Computed values

formula; space group; system; functional; volume [Å³/atom]; measured
Li2Mg; Fd-3m, #227; (001) in-plane biaxial strain of +2%; r2SCAN; 20; -
LaRu2P2; I4/mmm; -; PBE; 18; -
zincblende CdTe; -; -; CHGNet 0.3.0+D3(BJ) (machine-learned potential); 35; volume = 34.01 Å³/atom (diffraction)
InGaNAs; Pm; -; PBEsol; 19; -
NaNbO3; Pm, #6; -; PBEsol; 12; NaNbO3 (Pbcm): volume = 11.92 Å³/atom (diffraction)
BiCuTe2; P3m1, #156; -; SevenNet-l3i5 (machine-learned potential); 33; -
GeO4Zr; Cmmm, #65; -; r2SCAN; 11; GeO4Zr (I41/a): volume = 10.41 Å³/atom (diffraction)
Al2GaP3; P3m1, #156; -; PBEsol; 20; -
WSSe; P-6m2; -; GFN1-xTB (tight binding); 18; -
Ge2SiSn3; Cm, #8; -2.4% [100] uniaxial strain; PBEsol; 27; -
Ge4SSe3; Pm; at 6 GPa; rev-vdW-DF2; 20; -
Hf2K2O5; Pnna, #52; (001) in-plane biaxial strain of -2.25%; PET-MAD-S 1.6 (machine-learned potential); 15; -